GGA-PBEsol gives ordered GaP0.2As0.8 (R3m, #160) ((0001) biaxial strain, ε = +1%) a volume of 22.5 Å³ per atom.
PET-OMat-S (machine-learned potential) gives ordered Ga0.75Al0.25N (P3m1, #156) ((0001) biaxial strain, ε = +1%) a volume of 11.7 Å³ per atom.
GFN1-xTB (tight binding) predicts that Ga5AlN6 (Cm) (at 5 GPa) has a volume of 12.3 Å³ per atom.
MACE-MPA-0 (machine-learned potential) predicts that In2ZnO4 (Pnma, #62) (uniaxial strain ε = -2.4% along [100]) has a volume of 13.5 Å³ per atom.
SevenNet-l3i5 (machine-learned potential) gives Zr5Al2C3 (R-3m) a volume of 16.7 Å³ per atom.
In experiments on unstrained TeO2 (P212121), the volume is 15.23 Å³/atom (diffraction). PET-OMAD-S+D3(BJ) (machine-learned potential) predicts that γ-TeO2 (P212121, #19) (uniaxial strain ε = +2.4% along [100]) (remark: doubtful: it relaxed to a cell whose proportions differ from the given one's by over 8%) has a volume of 13.9 Å³ per atom.
GGA-PBE predicts that AuHfTeSe (R3m, #160) (under 8 GPa pressure) has a volume of 21.8 Å³ per atom.
rigid-ion Morse (force field) gives GeSiO4 (P63) (at 3 GPa) a volume of 17.1 Å³ per atom.